compound  space group  system  theory  remark  theoretical bandgap [eV]  measured
InScMgC2  P-4m2  -  PBEsol  -  0.6  -
In3PAsSb (11-20)  P3m1  6.5 Å film  HSE03  -  0.8  -
TiAg4S4 (100)  I-42m  11.8 Å film  HSE03  -  1.5  -
ReMoS2Se2  Cm  two-dimensional crystal, 1 layer  PBEsol  -  0.0  -
orthorhombic MgGeN2  -  -  GLLB-SC  -  4.9  MgGeN2 (Pna21): band gap 4.28 eV (film, optical transmittance)
HfSn3S6Se2  -  sheet  SCAN  -  0.8  -
zinc-blende AlP  F-43m  (110) surface, 15.5 Å film  LDA  -  1.1  bulk AlP (F-43m): band gap 2.52 eV
Cd3SeS2  Cmc21  (110) surface, 18.8 Å film  PBEsol  -  1.3  -
LaGaO3  -  (100) film, about 8 Å thick, with Se for the outermost O  SCAN  -  1.5  -
ordered Sc0.5Al0.5N  Pmmn  -  GW (G₀W₀@PBE)  -  2.0  -
chalcopyrite SnMgAs2 (110)  -  6.5 Å film  HSE06@PBE  -  1.1  -
Zn2CdSe3 (010)  Imm2  6.2 Å film  PBE0@PBE  -  3.2  -
Zn3SSeTe  P3m1  -  PBE0@PBE  -  2.1  -
Na3BaSr2P3  Amm2  -  PBE  -  1.2  -
ordered AlAs0.5P0.5  P3m1  -  LDA  -  1.7  -
FeMnB2  -  (100)-oriented film, about 7 Å thick (on the ordered crystal's own axes)  PBEsol  -  0.0  -
LaAsTe (010)  Pnma  8.3 Å film  HSE06@PBE  -  1.3  -
bcc Fe (111)  Im-3m  10.6 Å film  WC  -  0.0  bulk Fe (Im-3m): band gap 0 eV (a metal, no gap)
Ga  -  (0001)-oriented film, about 12 Å thick, with Al for the outermost Ga  r2SCAN+D4  -  0.0  -
AlSc5N6 (100)  C2/m  13.4 Å film  PBE  doubtful: the gap is so narrow that the bands may be crossed or inverted  0.1  -
Ga2Se3  R-3c  -  WC  -  0.0  Ga2Se3 (β, Cc): band gap 1.98 eV (300 K, electrical)
hexagonal delafossite ScCuO2 (11-20)  -  8.0 Å film  PBEsol  -  2.1  bulk ScCuO2 (phase not stated): optical gap 3.3 eV
ordered Hf0.5Ti0.5Si  P21/m  -  PBEsol  -  0.0  -
rhombohedral AlLaO3  -  -  HSE06  -  5.5  band gap 5.6 eV (single crystal, optical measurement)
CsK3Se6  Cm  -  optB88-vdW  -  0.8  -
LiF (001)  -  9.8 Å film  MS2  -  7.3  bulk LiF (Fm-3m): optical gap 12.6 eV (lowest exciton)
ordered Na0.5Li0.5Cl (110)  P4/mmm  13.4 Å film  PBE  -  5.4  -
ordered Mg0.5Zn0.5O  P3m1  -  HSE06  -  3.5  Mg0.5Zn0.5O (alloy, P63mc): band gap 4.5 eV (film)
ordered In0.5Al0.5Bi  R-3m  -  rev-vdW-DF2  -  0.0  -
Ge7C  P-43m  -  PBEsol  -  0.0  -
wurtzite AlAs (10-10)  -  6.9 Å film  HSE06@PBE  -  2.3  bulk AlAs (zincblende, F-43m): band gap 2.15 eV (298 K)
ordered Mg0.5Zn0.5Te  P3m1  -  PBE+D3  -  1.5  -